With PBEsol, we obtain for rhombohedral Al1 Fe3 Ga1 (#166) a mean atomic volume of 12.9 Å3/atom.
Calculations on chalcopyrite cadmium silicon diarsenide with PBEsol yield a mean atomic volume of 23.8 Å3/atom.
With MEAM (force field), we obtain for Co (Fm-3m) a mean atomic volume of 11.1 Å3/atom. In the lab, it shows a volume of 11.17 Å³/atom (diffraction).
With PBEsol, we obtain for MnFe3Co (Imm2) (remark: doubtful) a mean atomic volume of 10.2 Å3/atom.
With PBEsol, we obtain for In6Ga2PNAs6 (P1) a mean atomic volume of 24.6 Å3/atom.
Calculations on Sr3IrN3 (P63/m) with PBEsol yield a mean atomic volume of 18.8 Å3/atom.
Calculations on rhombohedral lanthanum gallium oxide with SCAN+rVV10 yield a mean atomic volume of 11.7 Å3/atom. Measurements on it find a volume of 11.91 Å³/atom (diffraction).
With HSE06, we obtain for cubic Cd1 Cs2 F6 Ni1 (#225) (remark: not the ground state) a mean atomic volume of 16.4 Å3/atom.
Calculations on Ba4SiBr4 (P-1) with PBEsol yield a mean atomic volume of 42.0 Å3/atom.
Calculations on trigonal Br6 Ge1 Rb1 Sb1 (#149) with SevenNet-0 (machine-learned potential) yield a mean atomic volume of 40.8 Å3/atom.
With rev-vdW-DF2, we obtain for Al3GaTe10 (Cm) a mean atomic volume of 32.3 Å3/atom.
Calculations on MnVB6 (Cm) with HSE06 yield a mean atomic volume of 7.6 Å3/atom.